rock-salt zirconium(III) nitride (Fm-3m, #225)
functional: DFT (PBEsol)
bulk modulus: 270 GPa
experimental value: bulk modulus = 216 GPa (single crystal, from measured single-crystal elastic constants)

Co-Pd-Ni compound CoPdNi (P3m1, #156)
functional: EAM (force field)
bulk modulus: 160 GPa

Sc6MgCdC2 (Fm-3m)
functional: SevenNet-l3i5 (machine-learned potential)
bulk modulus: 91 GPa

LuScGe2O7 (C2, #5)
functional: MACE-MPA-0 (machine-learned potential)
bulk modulus: 140 GPa

MgZnGe2O6 (R3)
functional: DFT (PBEsol)
bulk modulus: 177 GPa

Y2InAlO6 (R3)
functional: MACE-MPA-0 (machine-learned potential)
bulk modulus: 158 GPa

MgZnCdO3 (magnesium zinc cadmium oxide) (Cm, #8)
functional: SevenNet-l3i5 (machine-learned potential)
bulk modulus: 111 GPa

ScInAlN3 (P3m1)
functional: SevenNet-0+D3(BJ) (machine-learned potential)
bulk modulus: 189 GPa

ordered MgGe0.5Si0.5O3 (R3, #146)
functional: rigid-ion Morse (force field)
bulk modulus: 194 GPa

Li9Bi2Sb (lithium bismuth antimonide) (Immm, #71)
functional: DFT (PBEsol)
bulk modulus: 31 GPa

In2PAs (Pmn21)
functional: GFN1-xTB (tight binding)
bulk modulus: 60 GPa

ordered Sn0.5Ge0.25Si0.25 (C2/m, #12)
functional: PET-OMAD-S (machine-learned potential)
bulk modulus: 53 GPa

ordered Al0.5Ga0.5P0.75As0.25 (Amm2, #38)
functional: GFN1-xTB (tight binding)
bulk modulus: 60 GPa

PbSbAsO6 (P312)
functional: DFT (PBE)
bulk modulus: 103 GPa

Be3La2As4 (beryllium lanthanum arsenide) (P-6m2, #187)
functional: MACE-MPA-0 (machine-learned potential)
bulk modulus: 58 GPa

ordered Sn0.25Si0.75C (P-43m, #215)
functional: DFT-LDA
bulk modulus: 205 GPa

Fe2TeSO8F2 (C2)
functional: SevenNet-0 (machine-learned potential)
remark: not the ground state
bulk modulus: 45 GPa

HfMoZrTiO8 (P2)
functional: PET-OMat-S (machine-learned potential)
bulk modulus: 169 GPa

Mg-Cd-Pr compound MgCd2Pr (Fm-3m, #225)
functional: DFT (PBE)
bulk modulus: 48 GPa

Nb-V-Ga compound NbV5Ga2 (P-4m2, #115)
functional: SevenNet-0 (machine-learned potential)
bulk modulus: 176 GPa

Co-Pd-Ni compound Co2PdNi (R-3m, #166)
functional: MACE-MPA-0 (machine-learned potential)
bulk modulus: 185 GPa

Fe-Co-Pt compound FeCo2Pt3 (P4/mmm, #123)
functional: DFT (PBEsol)
bulk modulus: 246 GPa

Ca2CrWO8 (calcium chromium tungsten oxide) (I-4m2, #119)
functional: r2SCAN meta-GGA
bulk modulus: 80 GPa

ordered W0.5Mo0.5Al5 (P312, #149)
functional: EAM (force field)
bulk modulus: 69 GPa

CuAg3I4 (copper silver iodide) (P-43m, #215)
functional: DFT (PBEsol)
bulk modulus: 37 GPa

SrBi2O6 (strontium bismuth oxide) (P-31m, #162)
functional: r2SCAN+rVV10
bulk modulus: 86 GPa

SnPbSi2Ge4 (Cm, #8)
functional: DFT (PBE)
bulk modulus: 53 GPa

Tl3NSeS2 (Cm)
functional: PET-MAD-S 1.6 (machine-learned potential)
remark: doubtful: it relaxed to a cell whose proportions differ from the given one's by over 8%
bulk modulus: 23 GPa

RuNiSi4 (ruthenium nickel silicide) (P4/mmm, #123)
functional: MACE-MPA-0 (machine-learned potential)
remark: doubtful: it relaxed to a cell whose proportions differ from the given one's by over 8%
bulk modulus: 168 GPa

NbMn (Cmmm)
functional: PET-OMat-S (machine-learned potential)
bulk modulus: 155 GPa

InGa3Sb4 (P-43m)
functional: WC
bulk modulus: 49 GPa

ordered In0.5Ga0.5P0.5Sb0.25As0.25 (Cm, #8)
functional: PET-OMAD-S+D3(BJ) (machine-learned potential)
bulk modulus: 63 GPa